Compound & Symmetry & Method & Volume [Å³ per atom] & experiment \\
\hline
Ni₂In₉ & P2/m & DFT (r2SCAN) & 22.8 & - \\
Ba2NdRuO6 & Fm-3m & DFT (r2SCAN) & 15.4 & - \\
Sr₃MnHf₂O₉ & P-3m1 & r²SCAN+U & 12.8 & - \\
C₁₅H₁₃CdN₃O₅S & P-1 & r²SCAN+rVV10 & 9.7 & - \\
NaMo₂O₂(PO₄)(P₂O₇) & P2₁/c & r²SCAN+U & 13.1 & volume = 12.98 Å³/atom (diffraction) \\
Cs₃DyEr₂Te₆ & C2/m & r²SCAN+rVV10 & 38.3 & - \\
HfTiCuZn & F-43m & DFT (r2SCAN) & 16.2 & - \\
Sc₂ZrCu₃ & P4/mmm & DFT (r2SCAN) & 17.1 & - \\
YFe₆Co₆ & Immm & DFT (r2SCAN) & 12.7 & - \\
CaZrNi₁₀ & Pmmm & DFT (r2SCAN) & 12.9 & - \\
Y₆BiP₂S₃ & C2/m & DFT (r2SCAN) & 23.5 & - \\
YRuZn & Imma & DFT (r2SCAN) & 17.9 & - \\
Mg₂AuN & R-3m & DFT (r2SCAN) & 14.4 & - \\
Ca₅PtAu₄ & P4/mmm & DFT (r2SCAN) & 22.9 & - \\
Pd₆PtAg₂ & C2/m & DFT (r2SCAN) & 15.4 & - \\
Cs2Ho2HfS6 & C2/m & r²SCAN+rVV10 & 29.1 & - \\